DFT results

crystal & symmetry & system & theory & remark & result & experiment \\
\hline
cubic Ca2Sn & Fm-3m, no. 225 & - & DFT (PBEsol) & - & frequency of the lowest Γ-point optical mode (negative values denote imaginary frequencies) 145.6 cm^-1; lattice thermal conductivity at room temperature, averaged over x, y and z 5.286 W/m·K; Tr(κL)/3 at room temperature with zero isotopic mass variance 5.419 W/m·K & - \\
FeNi2Te4 & C2/m, no. 12 & - & DFT (PBEsol) & - & bulk elastic modulus 101 GPa & - \\
Al2In3N5 & Imm2, no. 44 & - & DFT-LDA & doubtful: it includes the strain energy of another functional's geometry & enthalpy of formation -0.8 eV per atom & - \\
Ru2VZn & Fm-3m, no. 225 & pressure: 10 GPa & SCAN+rVV10 & - & V/N 13 Å³/atom & - \\
B2BaMgO5 & C2, no. 5 & -0.5% equibiaxial strain in (100) & HSE12s & without LO-TO splitting & highest phonon wavenumber at q = 0 (without LO–TO splitting) 1429 cm^-1 & - \\
PtAg3 & Pm-3m & +3% uniaxial strain along [111] & PET-OMAD-S (machine-learned potential) & - & frequency of the lowest Γ-point optical mode (negative values denote imaginary frequencies) 108.5 cm^-1 & - \\
Ba2Ca6ZnAg3 & I4mm & - & PET-OMAD-S (machine-learned potential) & - & enthalpy of formation -0.2 eV per atom & - \\
Br6CdKSb & P312, no. 149 & - & HSE06 hybrid DFT & - & computed band gap 3.7 eV & - \\
AlTe & P6_3/mmc, no. 194 & - & r2SCAN+D3(BJ) & - & V/N 29 Å³/atom & - \\
Hf3SiO8 & I-42m & on the lattice of Hf3GeO8 & PET-OMAD-S (machine-learned potential) & - & frequency of the lowest Γ-point optical mode (negative values denote imaginary frequencies) 85.65 cm^-1 & - \\
BaCuSrZn & R3m, no. 160 & - & DFT (PBEsol) & doubtful & Fermi-surface average of vF 3.912 10⁵ m/s & - \\
zinc-blende BeS & F-43m & +1% biaxial strain in the (110) plane & HSE06 hybrid DFT & - & V/N 15 Å³/atom & - \\
Ca3SeC3 & P-6m2 & -0.75% uniaxial strain along [0001] & DFT (PBEsol) & - & V/N 18 Å³/atom & - \\
L12 CoNi3 & Pm-3m, no. 221 & +2.4% equibiaxial strain in (001) & r2SCAN+rVV10 & doubtful: the cells may be in different spin or electronic states, so their differences needn't come from the stated change & net magnetic moment μ 1.0 μB per atom & unstrained Co0.25Ni0.75 (alloy, Fm-3m): saturation moment per atom = 0.89 μB \\
Pt2RhYZr2 & I4mm, no. 107 & - & DFT (PBEsol) & - & mass per unit volume 11.22 g/cm³; average nearest-neighbor distance ⟨dNN⟩ 2.815 Å; unit cell dimension a 4.698 Å; c-axis length 20.49 Å; mean separation ⟨d⟩ between rhodium and its 13 closest neighbors 3.038 Å; mean separation ⟨d⟩ between platinum and its 13 closest neighbors 3.052 Å & - \\
Mg5SSe4 & I4/mmm, no. 139 & +0.75% equibiaxial strain in (001) & BEEF-vdW & - & V/N 21 Å³/atom & - \\
Cu2FePt & P4/mmm, no. 123 & - & MACE-MPA-0 (machine-learned potential) & doubtful: the cell and its end members may not have kept one structure & enthalpy of mixing ΔH_mix from the Pm-3m end members Fe3Pt and Cu3Pt 75.81 meV atom⁻¹ & - \\
Cl4CsK2Tl & P2/m, no. 10 & +2.4% (001) biaxial strain, out-of-plane dimension fixed & r2SCAN meta-GGA & without LO-TO splitting & highest phonon wavenumber at q = 0 (without LO–TO splitting) 146 cm^-1 & - \\
BeCu2SnTe4 & I-4 & -1.6% uniaxial strain along [100] & r2SCAN meta-GGA & - & strain-induced change in total energy 1.053 meV atom⁻¹; tension-positive uniaxial stress -0.768 GPa & - \\
B19 MoRh & Pmma, no. 51 & +2.4% axial strain along [010] at fixed cross-section & r2SCAN meta-GGA & doubtful & strain-induced change in total energy 13.15 meV atom⁻¹ & - \\
BaSiN2 & I-42d & - & HSE06 hybrid DFT & without LO-TO splitting & highest phonon wavenumber at q = 0 (without LO–TO splitting) 1004 cm^-1 & - \\
RuGe & Pm-3m & - & rev-vdW-DF2 & - & computed band gap 0.0 eV & RuGe (B20 cubic, P213): band gap = 0.15 eV (ceramic, electrical resistivity) \\
CaFeO2 & P4/mmm & on the lattice of CaCuO2 & OFR2 & - & density of electronic states g(E) within roughly 0.2 eV on either side of the Fermi level 0.434 states/eV per atom; Fermi-surface average of vF 3.697 10⁵ m/s; spin polarization P close to the Fermi level -63.01 %; maximum local spin moment 2.848 Bohr magnetons & - \\
IO3Rb & Pmn2_1, no. 31 & - & DFT (PBEsol) & - & enthalpy of formation -1.1 eV per atom & - \\